Computed values

Formula, Space group, System, Functional, Remark, Result, measured
Pt3Ir2P10, "P21/c, #14", temperature: 300, Boltzmann equation in r²SCAN, -, "average lattice thermal conductivity at 300 K (r2SCAN) 42.3 W m-1 K-1; lowest directional κL at 300 K (r2SCAN, phonon BTE) 30.95 W m-1 K-1; lattice thermal conductivity anisotropy ratio κ_max/κ_min at 300 K (BTE, r2SCAN) 1.60; r2SCAN BTE mode-averaged phonon linewidth normalized by frequency at 300 K 0.22 %; Wigner coherence term as a fraction of the total lattice thermal conductivity at 300 K (r2SCAN, Boltzmann transport) 0.28 %", -
AlY3O6, "Cmc21, #36", -, r2SCAN, -, modulus of rigidity 71 GPa; Young's modulus 184 GPa, -
Ti2Gd2O7 pyrochlore, -, -, r²SCAN+U, -, incompressibility 201 GPa, bulk modulus = 176 GPa (high-pressure X-ray diffraction)
AlBeSiO3N, "Pca21, #29", -, r2SCAN, -, "largest eigenvalue of κ_lat (r2SCAN, phonon BTE, T = 300 K) 25.43 W m-1 K-1", -
BeGa2GeN4, I-42m, -, r2SCAN, -, net magnetic moment μ 0.00 μB/atom, -
Tl3TaTe4, I-43m, -, r²SCAN+rVV10, -, incompressibility 22 GPa, -
Ga2AgAsS2, "P-4m2, #115", -, HSE06, -, calculated minimum direct band gap 1.26 eV; calculated band gap with SOC 1.20 eV; ρ_calc 4.81 g/cm3; energy above the convex hull of competing phases 38 meV atom⁻¹, -
SnPb2O4, "Pbam, #55", temperature: 300, "Boltzmann equation in PET-MAD, on a structure that the potential relaxed and DFT didn't", -, "κC/(κP + κC) at 300 K (phonon BTE, ML potential) 10.58 %; four-phonon scattering fraction for heat-carrying phonons at 300 K (BTE, MLIP) 14.4 %; Λ50 at 300 K (phonon BTE, MLIP) 18.7 nm; κL along a at 300 K (MLIP, BTE) 2.19 W m-1 K-1; κph,b (300 K, MLIP + BTE) 2.07 W m-1 K-1; phonon thermal conductivity along the c axis at 300 K from the BTE with an ML potential 2.80 W m-1 K-1", -
Ti3ScC4, "Pm-3m, #221", -, r2SCAN, -, net magnetic moment μ 0.00 μB/atom, -
Hf3Sb2O9, "C2, #5", (100) facet, r2SCAN, perhaps lowered by a distortion, specific surface energy 0.57 J m-2, -
Cu13Al2SnS16, I-42m, (110) surface, r2SCAN, -, specific surface energy 0.57 J m-2, -
HfPt3O8, "P2/m, #10", temperature: 300, r2SCAN, -, "largest eigenvalue of κ_lat (r2SCAN, phonon BTE, T = 300 K) 87.81 W m-1 K-1; Tr(κL)/3 of the isotopically pure material at 300 K (BTE, r2SCAN functional) 45.90 W m-1 K-1; 4-phonon to total scattering rate ratio for heat-carrying modes (phonon BTE, r2SCAN, 300 K) 4.0 %; Λ at κ_cum/κL = 0.5 (r2SCAN phonon BTE, 300 K) 122.9 nm; κL along a at 300 K (BTE, r2SCAN) 15.84 W m-1 K-1; lattice thermal cond. κ_latt ∥ b (T = 300 K, r2SCAN, Boltzmann eq.) 87.81 W m-1 K-1", -